When the (213̄0) surface plane of Zr₂Hf (P6/mmm) is calculated with DFT (r2SCAN), the surface energy is 2.1 J/m2.

We ran hybrid DFT (HSE06) on NbIn₁₂Sb₃O₂₈ (C2/m) and found that its volume is 12 Å³/atom.

We ran DFT (r2SCAN) on a neutral N-site vacancy in AlCa₃N₃ (P6₃/m) (remark: unsure) and found that its change of the net moment by a vacancy is 0.00 μB.

When HP-bismuth sesquioxide is calculated with r2SCAN+rVV10, the volume is 15 Å³/atom. In experiments on Bi2O3 (P-421c), the volume is 16.91 Å³/atom (diffraction).

When Hf5Sb9 (P4/n) is calculated with DFT (r2SCAN), the calculated band gap is 0.0 eV.

When Zr₆ON (R32) is calculated with DFT (r2SCAN), the bulk modulus is 139 GPa.

We ran DFT (r2SCAN) on the (101) surface plane of FeNbP (Pnma) (no spin) and found that its work function is 3.9 eV.

We ran DFT (r2SCAN) on Sr2Ir3O8 (C2/m) and found that its calculated least direct gap is 0.33 eV.

When Ni₅Co₂Li (P4/mmm) is calculated with DFT (r2SCAN), the volume is 11 Å³/atom.

When Bi₂BaLi₂ (I4/mmm) is calculated with DFT (r2SCAN), the net moment is 0.0 μB/atom.

We ran DFT (r2SCAN) on V₅GeSi₂ (I4/mcm) and found that its density is 6.01 g/cm³, its energy above competing phases is 32 meV/atom, its cohesive energy is 5.09 eV/atom and its states at Fermi level is 0.54 per eV per atom.

We ran DFT (r2SCAN) on Ba4NiRe2O12 (R3m) and found that its bulk modulus is 93 GPa.